ErMnGe (Pnma): theory against experiment

### Volume
| source | value | notes |
|---|---|---|
| r2SCAN | 19.29 Å³/atom | calculated |
| PBE | 18.87 Å³/atom | calculated |
| measured | 19.19 Å³/atom | diffraction |